{"formula": "B20 MnSi", "xc": "r²SCAN+rVV10", "DOS within ~0.2 eV of EF [states/eV per atom]": 0.284, "spin polarization around the Fermi energy [%]": -48.52, "largest single-site spin moment (m_max) [Bohr magnetons]": 2.241, "experimental value": "ordered moment = 0.4 μB (B20, for Mn, approximate, low-temperature helical phase)"}
{"formula": "Zr4Ni5Au3Sn4", "sg": "P-43m", "xc": "r2SCAN", "atomic volume [Å3/atom]": 17.1}
{"formula": "Rb3ClBr2", "sg": "P-3m1", "xc": "MACE-MPA-0+D3(BJ) (machine-learned potential)", "wavenumber of the lowest-lying optical phonon at the Brillouin zone centre (negative if imaginary) [1/cm]": 48.41}
{"formula": "Pb3CdTe4", "sg": "R-3m", "xc": "HLE17", "electron band mass [m_e]": 0.17}
{"formula": "Ca2Sn4Se3S3", "sg": "P2/m", "xc": "HLE17", "hole effective mass mh* harmonically averaged over directions [m_e]": 0.243}
{"formula": "KTlGe2H6", "sg": "Pm", "xc": "LDA", "E_f [eV atom⁻¹]": -0.09}
{"formula": "2H-ScCuO2", "sg": "P6_3/mmc", "case": "uniaxial [0001] strain of +0.75%", "xc": "HSE06", "theoretical direct gap Eg,dir [eV]": 3.796, "strain energy [meV/atom]": 0.666, "uniaxial stress (+ tensile, − compressive) [GPa]": 2.387, "experimental value": "unstrained ScCuO2 (3-layer polytype, R-3m): optical gap = 3.88 eV (powder, UV-vis absorption spectra)"}
{"formula": "CuPbSiP3", "sg": "Cm", "xc": "PET-OMat-S (machine-learned potential)", "wavenumber of the lowest-lying optical phonon at the Brillouin zone centre (negative if imaginary) [1/cm]": 48.40}
{"formula": "CsNaZnS2", "sg": "C2/c", "xc": "HSE06", "unit cell dimension a [Å]": 7.851, "lattice parameter b [Å]": 12.22, "lattice parameter c [Å]": 6.446, "density ρ [g/cc]": 3.549, "⟨dNN⟩ [Å]": 2.678, "β angle of the conventional unit cell [degrees]": 120.3}
{"formula": "HfCr4Al3", "sg": "P4/mmm", "xc": "PBEsol", "elastic constant C13 [GPa]": 93.56, "elastic constant C33 [GPa]": 210.6, "elastic constant C44 [GPa]": 115.0, "largest single-site spin moment (m_max) [Bohr magnetons]": 2.518, "VRH Poisson's ratio": 0.234, "polycrystalline P-wave velocity [km/s]": 6.108}
{"formula": "ordered Mg0.5Hg0.25Zn0.25S", "sg": "Cm", "case": "biaxially strained by -1.5% in the (010) plane", "xc": "r2SCAN", "theoretical direct gap Eg,dir [eV]": 1.872}
{"formula": "SrMgZnSi2", "sg": "I-4", "xc": "r2SCAN", "atomic volume [Å3/atom]": 20.7}
{"formula": "Cu3IrGa8", "sg": "Pm-3m", "xc": "r2SCAN", "atomic volume [Å3/atom]": 16.1}
{"formula": "Mg4HgSe5", "sg": "R-3m", "case": "on the lattice of Mg4HgS5", "xc": "PBEsol", "median optical transition energy [eV]": 5.212}
{"formula": "SrHfSe3", "sg": "Amm2", "xc": "TASK", "electron band mass [m_e]": 0.50}
{"formula": "Ba2GeSe4", "sg": "P21/m", "case": "+3% biaxial strain in the (100) plane", "xc": "r2SCAN", "atomic volume [Å3/atom]": 32.3, "experimental value": "unstrained Ba2GeSe4 (P21/m): volume = 30.72 Å³/atom (diffraction)"}
{"formula": "CaZnOTe", "sg": "P63mc", "xc": "PBEsol", "atomic volume [Å3/atom]": 20.9}
{"formula": "AgCuInGaSe4", "sg": "I-4", "case": "+3% (100) biaxial strain, out-of-plane dimension fixed", "xc": "r2SCAN", "strain energy [meV/atom]": 16.12, "mean in-plane normal stress in the tension-positive convention [GPa]": 3.332}
{"formula": "C7H3ClN2O2", "sg": "P-1", "case": "biaxially strained by +1.5% in the (001) plane", "xc": "r²SCAN+D3(BJ)", "hole effective mass mh* harmonically averaged over directions [m_e]": 3.615, "strain energy [meV/atom]": 0.287, "mean in-plane normal stress in the tension-positive convention [GPa]": 0.234}
{"formula": "FeMn2Ni", "sg": "P2/m", "xc": "SevenNet-l3i5 (machine-learned potential)", "wavenumber of the lowest-lying optical phonon at the Brillouin zone centre (negative if imaginary) [1/cm]": 100.6}
{"formula": "ordered InAs0.375Sb0.625", "sg": "C222", "xc": "r2SCAN", "atomic volume [Å3/atom]": 25.8}
{"formula": "CsUF6", "sg": "R-3", "xc": "LDA+U", "remark": "doubtful", "elastic constant C44 [GPa]": 3.05, "VRH Poisson's ratio": 0.329, "polycrystalline P-wave velocity [km/s]": 2.370, "vt (polycrystal) [km/s]": 1.196, "Debye temperature from elastic wave velocities [K]": 154.8}
{"formula": "PtPd7", "sg": "Cmmm", "case": "+3% uniaxial strain along [001]", "xc": "PET-MAD-S 1.6 (machine-learned potential)", "atomic volume [Å3/atom]": 15.0}
{"formula": "Ca2MgAg4Ga3", "sg": "P-4m2", "xc": "r2SCAN", "E_f [eV atom⁻¹]": -0.29}